- orthorhombic zinc silicon nitride (Pna21, No. 33), N vacancy defect (Vac(N)), site 4a at 0.11 0.15 0.41, in the growth that favours it most: r2SCAN with HSE06 band edges (remark: further charges may be stable) E_form at the VBM (q = -3) 18.00 eV
- diniobium pentoxide (P1, No. 1), (010) slab, O (out of NbO) termination above Nb (out of NbO2), 2 O (out of NbO2), Nb (out of NbO) and 2 O, from the bulk band edges: hybrid DFT (HSE06) electron affinity (EA) 3.9 eV [lab value: Nb2O5 (phase not stated): electron affinity = 4.33 eV]
- Ba3S4I2 (C2/c), Te on I's site: hybrid DFT (HSE06) (+/-) thermodynamic transition level above the valence band edge 0.88 eV, (+/-) thermodynamic transition level below the conduction band edge 2.37 eV
- AgCuHgSiS4 (I-4), (112) surface, ending in half a plane of S over S and AgCuHgSi, from the bulk band edges: DFT (r2SCAN) IP 5.9 eV
- zinc blende cadmium monoxide, neutral O vacancy defect (Vac(O)), O-rich: DFT (r2SCAN) formation energy E_f 2.4 eV
- ilmenite-type zinc metatitanate, migration of the O vacancy, ion charge: -2, path: the easiest that leads in all three directions: r2SCAN on a learned potential's paths E_m (3D) 1.33 eV
- GaAlO3 (C2/m), random alloy: hybrid DFT (HSE06) computed VBM–CBM gap 5.2 eV [lab value: GaAlO3 (alloy, R-3c): band gap = 6.45 eV (film, XPS energy-loss onset)]
- Be2Te7Cl6 (Pnnm, No. 58), O substitutional on Cl (O(Cl)), site 8h at 0.14 0.15 0.15: r2SCAN+rVV10 with HSE06 band edges no. of unpaired electrons for defect charge +1 0.00, no. of unpaired electrons for defect charge 0 1, no. of unpaired electrons for defect charge -1 0.00
- hafnium(IV) oxide (Pca21, No. 29), Sr substitutional on Hf (Sr(Hf)): hybrid DFT (HSE06) (remark: shallow levels aren't counted) lower limit of the stable charge-state range -2 e
- TiFeRuSi (F-43m, No. 216), H at an interstitial site (H(i)), in the growth that favours it most: r2SCAN with HSE06 band edges formation energy with the Fermi level at midgap 2.15 eV
- silicon(IV) sulfide (P21/c, No. 14), As substitutional on Si (As(Si)): r2SCAN+rVV10 with HSE06 band edges no-phonon line energy for hole trapping by the defect in charge state -1 2.13 eV, lattice relaxation energy for hole capture by the -1 charge state 0.49 eV, mean energy of the phonons coupled to hole capture by a centre of charge -1 38 meV, lower bound on the Huang–Rhys factor S for hole capture in charge state -1 12.8, ΔE_b (classical, nonradiative hole capture, q = -1) 1.37 eV, PL peak position for radiative hole capture by the -1 charge state 1.64 eV
- nickelous sulfate (Cmcm, No. 63), (112) slab, O termination above O and O, from the bulk band edges: hybrid DFT (HSE06) electron affinity (EA) 4.1 eV
- Ag2MnCr2Se6 (C2/m, No. 12), (010) slab, CrSe2 termination above Ag: DFT (r2SCAN) surface formation energy 0.8 J m-2
- LaTa3O9 (Pnma, No. 62): DFT (r2SCAN) E_above_hull 0.0 meV atom⁻¹, cohesive energy 7.42 eV/atom, mass density 8.65 g/cm³, SOC-corrected formation energy -3.307 eV/atom
- Cu2HgSnTe4 (I-42m), Sn on Cu's site: r2SCAN+rVV10 with HSE06 band edges (remark: further charges may be stable) no. of unpaired electrons for defect charge +2 1, no. of unpaired electrons for defect charge +1 0.00
- inverse spinel Mg2SnO4 (Imma), Al on Sn's site: r2SCAN with HSE06 band edges (remark: further charges may be stable) no. of unpaired electrons for defect charge 0 1, no. of unpaired electrons for defect charge -1 0.00
- Ca2SnO4 (Imma), Ca on Sn's site: r2SCAN with HSE06 band edges (remark: further charges may be stable) ZPL energy for electron capture by the -1 charge state 2.00 eV, Franck–Condon shift for electron capture at charge -1 0.97 eV, mean phonon energy of the q → q − 1 electron-capture transition with q = -1 49 meV, lower bound on the Huang–Rhys factor S for electron capture in charge state -1 19.9, classical energy barrier to non-radiative electron capture by the defect in charge state -1 0.27 eV, luminescence band maximum for radiative capture of an electron by the defect with charge -1 1.03 eV
- MgZrN2 (R-3m, No. 166), Zr-on-Mg antisite (Zr(Mg)), in the growth that favours it most: r2SCAN with HSE06 band edges formation energy with the Fermi level at midgap -1.68 eV
- Ca5Si2N6 (C2/m, No. 12), Li substitutional on Ca (Li(Ca)), site 4h at 0 0.24 0.5: r2SCAN with HSE06 band edges (remark: further charges may be stable) no. of unpaired electrons for defect charge 0 1, no. of unpaired electrons for defect charge -1 0.00
- Cu2ZnSn0.125Ge0.875S4 (Pmn21), random alloy: hybrid DFT (HSE06) conduction band edge near k = (0, 0, 0.34) relative to the VBM 2.01 eV
- ordered Ga0.75Al0.25N (Pm, No. 6), (011) slab, Ga2N2 termination above GaAlN2, from the bulk band edges: hybrid DFT (HSE06) IP 6.4 eV
- NaBeAs (P63/mmc, No. 194), (0001) slab, a half-occupied layer of Na termination above BeAs, from the bulk band edges: DFT (r2SCAN) electron affinity (EA) 0.2 eV
- WSeS (P-3m1), W vacancy: r2SCAN+rVV10 with HSE06 band edges (0/-) thermodynamic transition level above the valence band edge 0.44 eV, (0/-) thermodynamic transition level below the conduction band edge 0.95 eV, (-/2-) thermodynamic transition level above the valence band edge 0.94 eV, (-/2-) thermodynamic transition level below the conduction band edge 0.45 eV, (2-/3-) thermodynamic transition level above the valence band edge 1.39 eV, (2-/3-) thermodynamic transition level below the conduction band edge 0.00 eV
- BaCu2O2 (I41/amd, No. 141), Cu-on-Ba antisite (Cu(Ba)): DD-RSH-CAM (2-/3-) thermodynamic transition level above the valence band edge 3.21 eV, (2-/3-) thermodynamic transition level below the conduction band edge 0.31 eV